First-principles data

When Hg₃GeTe₂F₆ (P3̄m1) is calculated with r²SCAN+rVV10, the first-neighbor distance r(Ge–F) is 1.81 Å and the first-neighbor distance r(Hg–Te) is 2.65 Å.

When KPu₂SnBr₈ (P2/m) is calculated with hybrid DFT (HSE06), the calculated VBM–CBM gap is 0.10 eV.

When Mg₁₄ZrGa (Amm2) is calculated with DFT (r2SCAN), the R(450 nm) is 78 %, the R(550 nm) is 78 %, the R(633 nm) is 79 % and the R(650 nm) is 79 %.

We ran DFT (r2SCAN) on Sc₄IrPd₂Zn (R3̄m) and found that its spectral position of the reflectivity minimum is 410 nm and its dip reflectance is 30 %.

We ran DFT (r2SCAN) on SrCo₄Ge₆ (I4̄2m) and found that its strontium 4d density of states at the Fermi energy per eV per strontium atom is 0.14, its cobalt 3d density of states at the Fermi energy per eV per cobalt atom is 0.68, its germanium 4s density of states at the Fermi energy per eV per germanium atom is 0.017 and its germanium 4p density of states at the Fermi energy per eV per germanium atom is 0.18.

When Na₂InGaTe₄ (I4̄) is calculated with r²SCAN+rVV10, the energy separation between the two highest valence bands is 0.41 eV.

When KLiHfCl₆ (P3̄1c) is calculated with r²SCAN with spin–orbit coupling, the valence-band spin splitting is 0.00 meV, the valence-band spin-splitting coefficient α is 0.00 eV Å, the SOC-induced conduction-band spin splitting is 0.00 meV and the conduction-band spin-splitting coefficient α is 0.00 eV Å.

Experimentally, C10H22 (P-1) has a volume of 7.93 Å³/atom (150 K, diffraction). We ran r²SCAN+rVV10 on C₁₀H₂₂ (P1̄) and found that its volume per atom is 7.2 A^3/atom.